DFT results

Within HSE06+D3, Na$_2$CdSiSe$_4$ [I$\bar{4}$] is found to have a theoretical least direct gap of 3.12 eV, a theoretical band gap with spin-orbit coupling of 3.07 eV, a density of 4.04 g/cm³ and an energy above competing phases of 36 meV/atom.

Within HSE, Rb$_2$CdSiTe$_4$ [I$\bar{4}$2m] is found to have a theoretical least direct gap of 2.09 eV and a theoretical band gap with spin-orbit coupling of 1.70 eV.

Within HSE, MgMo$_3$Se$_4$ [P$\bar{1}$] is found to have a theoretical least direct gap of 1.99 eV and a theoretical band gap with spin-orbit coupling of 1.94 eV.

3R-molybdenum disulfide was studied in r2SCAN+rVV10, where its theoretical least direct gap equals 1.80 eV.

WPrN3 [R3c, no. 161] was studied in r²SCAN (remark: 4f levels left out), where its theoretical least direct gap equals 1.81 eV.

K$_{12}$Hg$_2$BiTe$_5$ [R$\bar{3}$m] was studied in HSE, where its theoretical least direct gap equals 1.06 eV.

Within HSE, ScRhO$_3$ [R32] is found to have a theoretical least direct gap of 3.12 eV and a theoretical band gap with spin-orbit coupling of 3.06 eV.

Within HSE, ordered BeSe$_{0.75}$S$_{0.25}$ [P$\bar{4}$3m] is found to have a theoretical least direct gap of 3.43 eV, a theoretical band gap with spin-orbit coupling of 3.30 eV, a density of 3.88 g/cm³ and an energy above competing phases of 12 meV/atom.

Zn$_3$WN$_4$ [I$\bar{4}$2m] was studied in HSE, where its theoretical least direct gap equals 3.53 eV, its theoretical band gap with spin-orbit coupling equals 3.33 eV, its density equals 7.39 g/cm³ and its energy above competing phases equals 13 meV/atom. Experiment gives Zn3WN4 (Pmn21) a band gap of 4.0 eV (powder, diffuse reflectance).

MgNi$_2$O$_3$ [P4/mmm] was studied in HSE, where its theoretical least direct gap equals 4.99 eV, its density equals 5.76 g/cm³ and its energy above competing phases equals 0 meV/atom.

Within HSE, ZnAl$_2$TiN$_4$ [Pc] is found to have a theoretical least direct gap of 4.67 eV.

BiIn31Sn8S32 [R3] was studied in HSEsol, where its theoretical least direct gap equals 1.75 eV and its density equals 5.00 g/cm³.

Within HSE, In$_2$Cr$_3$O$_{12}$ [Pbcn] is found to have a theoretical least direct gap of 3.88 eV.

h-BN [P63/mmc] was studied in HSE06+D3, where its theoretical least direct gap equals 5.01 eV, its density equals 2.30 g/cm³ and its energy above competing phases equals 32 meV/atom. Experimentally, BN (P63/mmc) has a density of 2.25 g/cm³ (layered, graphite-like). Experimentally, BN (hexagonal (layered), P63/mmc) has a smallest direct gap of 6.42 eV (film, 300 K, photocurrent excitation spectroscopy).

Within HSE, orthorhombic-I hafnium oxide [Pbca] is found to have a theoretical least direct gap of 6.13 eV. Measurements on HfO2 (monoclinic, P21/c) find a smallest direct gap of 5.61 eV (powder, 300 K, diffuse reflectance).

Y$_2$In$_4$O$_9$ [P$\bar{3}$c1] was studied in HSE, where its theoretical least direct gap equals 3.83 eV.

ZrSn$_2$O$_4$ [P2$_1$/c] was studied in HSE, where its theoretical least direct gap equals 1.40 eV.

Cu2ZnSnS4 [I-42m] was studied in HSE, where its theoretical least direct gap equals 1.26 eV, its theoretical band gap with spin-orbit coupling equals 1.25 eV, its density equals 4.52 g/cm³ and its energy above competing phases equals -15 meV/atom. In experiments on it, the density is 4.54 g/cm³ (kesterite, powder, measured density, not X-ray, direct density measurement).

Within r2SCAN+rVV10, GeS (germanium monosulfide) [Pmc2$_1$] is found to have a theoretical least direct gap of 1.05 eV. Experimentally, GeS (Pnma) has a smallest direct gap of 1.59 eV (single crystal, 295 K, photoreflectance).

Within HSE, TmAlO$_3$ [Pnma] (remark: 4f levels left out) is found to have a theoretical least direct gap of 7.92 eV.

CdPt3O6 [Cmmm] was studied in HSE, where its theoretical least direct gap equals 1.21 eV.

Lu$_2$SiO$_5$ (LSO) [P2$_1$/c] was studied in HSE, where its theoretical least direct gap equals 6.67 eV. Measurements on Lu2SiO5 (C2/c) find an optical gap of 6.6 eV (8 K).

Ba$_2$ZnSe$_3$ [Pnma] was studied in HSE, where its theoretical least direct gap equals 2.62 eV.

Within HSE, Ca2CdO3 [Cmcm] is found to have a theoretical least direct gap of 3.59 eV and a theoretical band gap with spin-orbit coupling of 3.06 eV.